| Compound | Space group | System | Functional | Remark | Result | measured |
|---|---|---|---|---|---|---|
| orthorhombic IrRu₃Zr₂Si₃ | #38 | - | DFT (r2SCAN) | - | volume 15 Å3/atom | - |
| TaCr2 | Fd-3m | -1% uniaxial strain along [111] | DFT (PBEsol) | - | mean density of states in a window of roughly ±0.2 eV centred on EF 1.006 states/eV per atom; E_strain 0.998 meV/atom; σ (uniaxial, tension positive) -2.429 GPa | - |
| hexagonal AlScCO | #186 | - | hybrid DFT (HSE06) | - | calculated band gap 2.2 eV | - |
| Ca3SiO | Imma | -2% biaxial strain in the (001) plane | hybrid DFT (HSE06) | - | volume 20 Å3/atom | unstrained Ca3SiO (Pnma): volume 20.98 Å³/atom (diffraction) |
| tetragonal CuCs₄KO₂Se | #123 | - | WC | doubtful: it includes the strain energy of another functional's geometry | E_form -1.1 eV per atom | - |
| hexagonal AgBaP | #187 | [0001] axis strained uniaxially by -3% | DFT (r2SCAN) | - | calculated band gap 0.4 eV | - |
| tetragonal Ni₂RhSc₃ | #123 | - | RPA@r2SCAN | - | E_form -0.7 eV per atom | - |
| Zn2SnSiO6 | R3 | - | SevenNet-l3i5+D3(BJ) (machine-learned potential) | - | bulk modulus 207 GPa | - |